Calculated properties

La3YS6 (P3m1) was studied in DD-PBE0, where its computed energy gap equals 3.18 eV. Within HSEsol, LiGaO2 (I-42d) is found to have a computed energy gap of 4.91 eV. In the lab, LiGaO2 (Pna21) shows an optical gap of 5.6 eV (at an unstated temperature, on a sample made by ion exchange). MgCd5Te6 (C222) was studied in DD-r2SCANH, where its computed energy gap equals 2.17 eV. Within DFT-HSE06, HfTiGe2Si2 (C2, no. 5) is found to have a computed energy gap of 0.00 eV. Ti3Cd (P63/mmc, no. 194) was studied in HSE03, where its computed energy gap equals 0.00 eV. Within WC, CaPb2SnTe4 (P2/m) (+2.4% uniaxial strain along [001], other dimensions held) is found to have a computed energy gap of 0.45 eV. RuPSe (P21/c, no. 14) (fixed RuAsSe cell) was studied in SCAN, where its computed energy gap equals 0.34 eV. Be3ZnSeTe3 (Pm, no. 6) was studied in HSE03, where its computed energy gap equals 2.12 eV.